DFT results

PET-OMAD-S (machine-learned potential) gives a 2D form of nickel(II) selenide (+2% biaxial strain in its plane) an energy relative to the unstrained cell of 1.894 meV/atom and a mean in-plane stress, positive in tension of 0.437 N/m. DFT-r2SCAN gives rhombohedral ordered MgGe₀.₅Si₀.₅O₃ (space group R3) (+1% biaxial strain in the (0001) plane) an electron effective mass of 0.41 electron masses. DFT-HSE06 predicts that LaYAl2O6 (space group R32) (-3% biaxial strain in the (10-10) plane) (remark: doubtful: the cells may differ in a second way, such as a distortion that only some of them made, so their differences needn't come from the stated change) has a calculated band gap of 5.5 eV. DFT-PBEsol predicts that rhombohedral VNb₃N₄ (space group R-3m) (at 5 GPa) has a lattice constant a of 3.033 Å, a lattice constant c of 29.69 Å, a density of 8.123 g/cm³, a mean distance to the nearest neighbour of 2.132 Å, a shortest distance from Nb to its first shell of neighbours of 2.167 Å and a longest distance from Nb to its first shell of neighbours of 2.173 Å. rigid-ion Morse (force field) gives SnSi3O8 (space group P2/m) (+1.6% biaxial strain in the (001) plane, other dimensions held) an energy relative to the unstrained cell of 9.046 meV/atom and a mean in-plane stress, positive in tension of 9.474 GPa. HSE06@PBE predicts that a sheet of SnGeSb4S8 (remark: doubtful: the step to a band edge, which was taken from another method's bands, may not hold here) has a calculated smallest direct gap of 0.658 eV. DFT-PBEsol gives diamond cubic silicon (space group Fd-3m) a calculated smallest direct gap of 2.518 eV. Experimentally, it has a smallest direct gap of 3.4 eV (diamond, approximate). DFT-HSE06 gives a 2D form of ordered Zr₀.₅Ti₀.₅SnS₄ an electron affinity of 5.5 eV. DFT-PBEsol predicts that orthorhombic Li₁₂Ga₄SO₁₁ (space group Amm2) (remark: doubtful) has a hole mass (harmonic mean over directions) of 1.886 m_e. PET-OMat-S (machine-learned potential) predicts that trigonal PbGe₁₅ (space group P3m1) has a lowest optical phonon at the zone centre (negative if imaginary) of 24.05 cm⁻¹. DFT-PBEsol predicts that antifluorite magnesium plumbide (-3% uniaxial strain along [001]) has a density of states within about 0.2 eV of the Fermi level of 0.103 states/eV per atom, an energy relative to the unstrained cell of 3.572 meV/atom and a uniaxial stress, positive in tension of -1.509 GPa. HSE06@PBE predicts that Bi2STe2 (space group Cm) has a calculated smallest direct gap of 0.720 eV. Measurements on Bi2STe2 (R-3m) find a band gap of 0.22 eV (polycrystal, from the Seebeck coefficient against temperature). GW (G0W0@PBE) predicts that In2SeS (space group R3m) has a calculated band gap of 1.2 eV. DFT-PBE predicts that monoclinic triiron tetraselenide (space group C2/m) (spins ferromagnetic) has a density of states within about 0.4 eV of the Fermi level of 0.838 states/eV per atom, a spin polarisation near the Fermi level of -20.95 % and a largest spin moment on one atom of 1.176 μB. As measured, Fe3Se4 (monoclinic, pseudo NiAs type, C2/m) has an ordered moment of 2.27 μB (powder, for Fe, 4.2 K, Fe(2) site, 4(i), neutron diffraction). DFT-r2SCAN gives a 2D form of zirconium nitride chloride (+1.5% uniaxial strain in its plane, at right angles to a shortest lattice vector) a lowest optical phonon at the zone centre (negative if imaginary) of 120.6 cm⁻¹. DFT (LDA) predicts that trigonal GaIn₂Sb₂As (space group P3m1) has a density of 5.772 g/cm³, a mean distance to the nearest neighbour of 2.651 Å, a lattice constant a of 4.369 Å, a lattice constant c of 10.75 Å and a mean distance from the Sb site to its 4 nearest neighbours of 2.726 Å. r²SCAN0 predicts that monoclinic Ga2S3 (space group Cc) has a calculated band gap of 3.7 eV. In experiments on Ga2S3 (Cc), the band gap is 3.05 eV (monoclinic, single crystal, 300 K, thermoreflectance). DFT-PBEsol gives a 2D form of indium monoselenide (+1% uniaxial strain along a shortest lattice vector) a hole mass (harmonic mean over directions) of 0.651 m_e, an energy relative to the unstrained cell of 0.291 meV/atom and a uniaxial stress, positive in tension of 0.295 N/m. TPSS gives monoclinic TiNiGeSi (space group Pm) (+2% uniaxial strain along [100]) a density of states within about 0.2 eV of the Fermi level of 0.572 states/eV per atom. PET-OMat-S (machine-learned potential) gives Cd3ZnTe4 (space group P3m1) a lowest optical phonon at the zone centre (negative if imaginary) of 25.16 cm⁻¹. LAK gives a 2D form of SrBiSe₂F (on the lattice of SrBiS2F) an electron affinity of 4.0 eV. RPBE+D3 gives 6H-silicon carbide a calculated band gap of 2.1 eV. Experimentally, it has a band gap of 3.0 eV (6H, 300 K). DFT (LDA) gives ZrTaAl2 (space group P3m1) a density of states within about 0.4 eV of the Fermi level of 0.800 states/eV per atom. DFT-PBEsol gives hexagonal Ga₃V₃N₈ (space group P-6) (-2% biaxial strain in the (0001) plane) a calculated band gap of 0.2 eV. DFT (LDA) gives L10 iron platinum (space group P4/mmm) (+1% biaxial strain in the (001) plane) a density of states within about 0.2 eV of the Fermi level of 0.706 states/eV per atom, a mean Fermi velocity of 4.694 10⁵ m/s, a spin polarisation near the Fermi level of -23.24 %, a largest spin moment on one atom of 2.702 μB, an energy relative to the unstrained cell of 2.763 meV/atom and a mean in-plane stress, positive in tension of 3.543 GPa. In experiments on FePt (P4/mmm), the ordered moment is 2.8 μB (for Fe, by neutron diffraction, on a bulk sample). DFT-PBEsol gives Nb2O5 (space group Pmmn) a shear modulus (Hill average) of 54.30 GPa, a Young's modulus (Hill average) of 146.6 GPa, a Poisson's ratio (Hill average) of 0.350, a longitudinal speed of sound in a polycrystal of 7.208 km/s and a transverse speed of sound in a polycrystal of 3.460 km/s. In experiments on Nb2O5 (P2/m), the shear modulus is 58.5 GPa (polycrystal, 295 K, sonic resonance) and the Poisson's ratio is 0.32 (polycrystal, 295 K, sonic resonance). In experiments on Nb2O5 (phase not stated), the Young's modulus is 150 GPa (ceramic, 293 K, hot pressed, approximate value). SevenNet-0 (machine-learned potential) predicts that orthorhombic PdPtSeTe (space group Pmm2) has a formation energy of -0.3 eV per atom. DFT-PBE gives MgCoTi2O6 (space group R3) a lattice constant a of 5.093 Å, a lattice constant c of 14.00 Å, a density of 4.356 g/cm³, a mean distance to the nearest neighbour of 1.919 Å, a shortest distance from O to its first shell of neighbours of 1.881 Å and a longest distance from O to its first shell of neighbours of 2.181 Å. DFT-PBE gives erniggliite (Tl₂As₂SnS₆) a volume of 27 Å³ per atom. When it is measured, the volume is 25.17 Å³/atom (diffraction). DFT-r2SCAN gives cubic spinel cadmium chromite (spins alternating (001) planes) (remark: doubtful) an energy relative to the ferromagnetic start of 1.31 meV per Cr atom. DFT-PBEsol gives Sc2GaN3 (space group P-3m1) (-1.2% biaxial strain in the (0001) plane) a volume of 10 Å³ per atom. MS2 gives triclinic ordered Hf₀.₂₅Ti₀.₂₅Zr₀.₅O₂ (space group P-1) (-3% biaxial strain in the (001) plane) a calculated band gap of 2.9 eV.